Calculated properties

HSEsol run on LaNbO₄ (I4₁/amd) finished: calculated electronic band gap = 5.66 eV [experimental value: LaNbO4 (monoclinic fergusonite, C2/c): band gap = 4.35 eV (powder, UV-vis diffuse reflectance)]
HSE06 run on CsRbBr₂F₂ (I4mm), at 3 GPa finished: calculated electronic band gap = 3.84 eV